{"compound": "PbAu4SiP2Sb2", "space_group": "Amm2", "method": "GGA-PBE", "remark": "doubtful: it includes the strain energy of another functional's geometry", "excess enthalpy over a mechanical mixture of Amm2 Au2PbPSb and Amm2 Au2SiPSb [meV/atom]": 35.81}
{"compound": "Ir6ThLaB4", "space_group": "P6/mmm", "method": "optB88-vdW", "remark": "doubtful: it includes the strain energy of another functional's geometry", "ΔHf [eV atom⁻¹]": -0.66}
{"compound": "CoMnB2", "space_group": "I-4m2", "method": "GGA-PBEsol", "lattice parameter a [Å]": 2.918, "lattice parameter c [Å]": 14.65}
{"compound": "TaMoN2", "space_group": "Pmm2", "method": "GGA-PBE", "density of electronic states g(E) within roughly 0.4 eV on either side of the Fermi level [states/eV per atom]": 0.400, "polycrystalline shear modulus in the Voigt-Reuss-Hill approximation [GPa]": 180.8, "VRH Young's modulus [GPa]": 460.4, "Poisson's ratio from the Hill-averaged bulk and shear moduli": 0.273}
{"compound": "WRuO4", "space_group": "Cmmm", "system": "(010) surface, 13.7 Å film", "method": "PW91", "calculated band gap [eV]": 0.00}
{"compound": "Ga2InB3N3P3", "space_group": "P31m", "method": "r²SCAN", "atomic volume [Å3/atom]": 12.4}
{"compound": "In2AlAsSb2", "space_group": "P3m1", "system": "Si substituting for In (next to 4 Sb), 12.5% Si", "method": "GGA-PBEsol", "lattice parameter a [Å]": 4.388, "lattice parameter c [Å]": 10.81, "average of the 4 shortest interatomic distances from the doping site [Å]": 2.616, "relative change in volume per atom [%]": -1.503}
{"compound": "ZnMgO2", "space_group": "P3m1", "method": "DFT-LDA", "calculated minimum direct energy gap [eV]": 1.706, "lab value": "ZnMgO2 (alloy, P63mc): band gap = 4.5 eV (film)"}
{"compound": "(11-20)-oriented Cd5SSe4 surface", "space_group": "R3m", "system": "8.7 Å film", "method": "RPBE", "electron affinity [eV]": 4.07}
{"compound": "Ni8TiZrAs4", "space_group": "Cmmm", "method": "LAK", "remark": "doubtful: it includes the strain energy of another functional's geometry", "ΔHf [eV atom⁻¹]": -0.41}
{"compound": "AlInAs2", "space_group": "R3m", "system": "V_In^{0} (site 1 of 2), 32-atom cell", "method": "GGA-PBEsol", "calculated max. energy gap near EF [eV]": 0.473, "calculated occupied-unoccupied gap [eV]": 0.000}
{"compound": "Ga6SeS5", "system": "freestanding sheet", "method": "PBE+D3(BJ)", "remark": "doubtful", "ionization potential [eV]": 5.94}
{"compound": "rhombohedral LaOF", "space_group": "R-3m", "system": "neutral La vacancy, 24-atom cell, from the pure elements", "method": "WC", "remark": "doubtful: it includes the strain energy of another functional's geometry", "defect formation energy [eV]": 14.49}
{"compound": "HfSiC2", "space_group": "R3m", "method": "rev-vdW-DF2", "calculated band gap [eV]": 1.24}
{"compound": "In4CuAg", "space_group": "I422", "system": "V_Cu^{0}, 24-atom cell, from the pure elements", "method": "SevenNet-l3i5 (machine-learned potential)", "defect formation energy [eV]": 0.02}
{"compound": "NbHfC2", "space_group": "R-3m", "system": "V_Nb^{0}, 28-atom cell, from the pure elements", "method": "r²SCAN", "defect formation energy [eV]": 6.36}
{"compound": "LaTbTe6", "space_group": "Amm2", "system": "freestanding sheet, 2 layers", "method": "r²SCAN", "remark": "not the ground state; doubtful", "electron work function [eV]": 4.99}
{"compound": "(11-20)-oriented Hf4C3N surface", "space_group": "R-3m", "system": "4.9 Å film", "method": "GGA-PBE", "surface energy σ [J/m²]": 3.60}
{"compound": "Au2Pt3Ag", "space_group": "C2", "method": "PET-OMat-S (machine-learned potential)", "bulk elastic modulus [GPa]": 174}
{"compound": "TiHf3S8", "space_group": "P-3m1", "system": "freestanding sheet, 2 layers", "method": "HSE", "electron affinity [eV]": 5.28}
{"compound": "WSeTe", "space_group": "P63mc", "system": "freestanding sheet, 2 layers", "method": "rev-vdW-DF2", "remark": "doubtful", "electron affinity [eV]": 4.68}
{"compound": "Al5CuMo2", "space_group": "P4/mmm", "system": "B_i^{0}, 32-atom cell, from the pure elements", "method": "LAK", "remark": "doubtful: it includes the strain energy of another functional's geometry", "defect formation energy [eV]": 1.36}
{"compound": "Ti2HfN3", "space_group": "P-3m1", "method": "GGA-PBEsol", "lattice parameter a [Å]": 3.060, "lattice parameter c [Å]": 7.423}
{"compound": "YNi2B2C", "space_group": "Fmmm", "method": "GGA-PBEsol", "atomic volume [Å3/atom]": 10.6}